{"compound": "Mg8Ni7RuRh8In8", "space_group": "F-43m, cubic", "method": "r2SCAN", "net magnetization [Bohr magnetons per atom]": 0.0}
{"compound": "Na3AuGe5", "space_group": "P-62m, hexagonal", "method": "r²SCAN+rVV10", "volume per atom [Å³/atom]": 20}
{"compound": "LiCuO2", "space_group": "C2/m, monoclinic", "method": "r²SCAN+U", "volume per atom [Å³/atom]": 9}
{"compound": "V2SiC", "space_group": "P63/mmc, hexagonal", "method": "r2SCAN", "ΔE for the lowest-energy site swap of two unlike atoms [eV]": 3.42}
{"compound": "Y2Zr5O13", "space_group": "R3, rhombohedral", "method": "r2SCAN", "net magnetization [Bohr magnetons per atom]": 0.0}
{"compound": "Y2ZnSe4", "space_group": "Fd-3m", "method": "HSE06", "calculated direct band gap [eV]": 1.08, "calculated band gap with SOC [eV]": 0.93}
{"compound": "GaTe (gallium telluride)", "space_group": "R3m, rhombohedral", "system": "H interstitial", "method": "the study of a defect (r²SCAN+rVV10, against HSE06's band edges)", "defect formation energy at mid-gap under the most favorable growth conditions [eV]": 1.43}
{"compound": "Pt2InGa", "space_group": "P21/m", "system": "slab: large", "method": "RPBE", "H adsorption energy (RPBE) [eV]": -0.06, "S adsorption energy (RPBE) [eV]": 0.00}
{"compound": "(001) Th2NiN surface", "space_group": "Cmcm, orthorhombic", "system": "NM calculation", "method": "LDA", "WF [eV]": 3.0}
{"compound": "La4CuAl3O12", "space_group": "P21/c, monoclinic", "method": "r2SCAN", "net magnetization [Bohr magnetons per atom]": 0.0}
{"compound": "HfGaGe", "space_group": "Cmcm, orthorhombic", "method": "PBEsol", "formation energy [eV/atom]": -0.5}
{"compound": "Bi3SnTa3WO16", "space_group": "P-1", "method": "r2SCAN", "D_calc [g cm⁻³]": 8.63, "energy relative to the most stable decomposition products [meV atom⁻¹]": 16, "cohesive energy [eV/atom]": 5.96}
{"compound": "Sc2MnRh", "space_group": "Fm-3m, cubic", "method": "r2SCAN", "volume per atom [Å³/atom]": 18}
{"compound": "In6Al6SbAs11", "space_group": "P2221, orthorhombic", "method": "r²SCAN+rVV10", "energy relative to the most stable decomposition products [meV atom⁻¹]": 19}
{"compound": "Zr2CuSb3", "space_group": "P-4m2, tetragonal", "method": "r2SCAN", "net magnetization [Bohr magnetons per atom]": 0.0}
{"compound": "Rb3GdSc2O6", "space_group": "P63/mcm, hexagonal", "method": "r²SCAN+U, at the ground state's structure", "estimated depth of the Ce³⁺ 5d level below the conduction band edge [eV]": 0.36}
{"compound": "Pd3Pt2Be4", "space_group": "I4/mmm, tetragonal", "method": "r2SCAN", "calculated bandgap energy [eV]": 0.0}
{"compound": "YBiAsI3", "space_group": "P3, trigonal", "method": "r²SCAN+rVV10", "compression modulus [GPa]": 13}
{"compound": "CuAu2NbSe4", "space_group": "P-42m", "method": "r²SCAN+rVV10", "net magnetization [Bohr magnetons per atom]": 0.0}
{"compound": "ScZrP2", "space_group": "I41/amd, tetragonal", "method": "r2SCAN", "volume per atom [Å³/atom]": 19}
{"compound": "Rb2NaLiSr4I12", "space_group": "C2/m, monoclinic", "method": "r²SCAN+rVV10", "D_calc [g cm⁻³]": 3.75, "energy relative to the most stable decomposition products [meV atom⁻¹]": 43, "cohesive energy [eV/atom]": 3.25}
{"compound": "CsGdCo4Si4", "space_group": "P4/mmm", "method": "r2SCAN", "net magnetization [Bohr magnetons per atom]": 0.0}
{"compound": "RuSiAsP", "space_group": "Pmc21", "method": "PBEsol", "volume per atom [Å³/atom]": 16}
{"compound": "Mo8Si15Sb", "space_group": "P4mm", "method": "r2SCAN", "net magnetization [Bohr magnetons per atom]": 0.0}
{"compound": "Fe2Al5", "space_group": "P63/mmc, hexagonal", "method": "r2SCAN", "D_calc [g cm⁻³]": 4.20, "energy relative to the most stable decomposition products [meV atom⁻¹]": 17, "cohesive energy [eV/atom]": 4.12, "electronic density of states at the Fermi level N(EF) [per eV per atom]": 0.09, "experiment": "Fe2Al5 (Cmcm): density = 3.963 g/cm³ (X-ray)"}
{"compound": "Ca4HfTi3O12", "space_group": "P21/c", "system": "(10-1) surface", "method": "r2SCAN", "E_surf [J m⁻²]": 1.2}
{"compound": "NiCr2O4", "space_group": "P43212", "method": "r²SCAN+U", "D_calc [g cm⁻³]": 5.23, "energy relative to the most stable decomposition products [meV atom⁻¹]": 19, "experiment": "NiCr2O4 (spinel, Fd-3m): density = 5.27 g/cm³"}
{"compound": "RbGd2H2S2", "space_group": "R-3m, rhombohedral", "method": "r2SCAN", "formation energy [eV/atom]": -1.5}
{"compound": "Fe2OsAl2", "space_group": "I4/mmm, tetragonal", "method": "r2SCAN", "calculated bandgap energy [eV]": 0.0}
{"compound": "GdIn17Se9S9", "space_group": "P3m1", "method": "r²SCAN+rVV10", "volume per atom [Å³/atom]": 32}
{"compound": "Zn2Mo3O8", "space_group": "P63mc, hexagonal", "system": "start: r²SCAN", "method": "GW (G0W0@r²SCAN)", "calculated bandgap energy [eV]": 2.9, "experiment": "band gap = 1.75 eV (polar hexagonal A2Mo3O8 (kamiokite type), single crystal, optical transmittance)"}
{"compound": "Ba16OSe15", "space_group": "Im-3m", "method": "HSE06", "D_calc [g cm⁻³]": 4.96, "energy relative to the most stable decomposition products [meV atom⁻¹]": 39}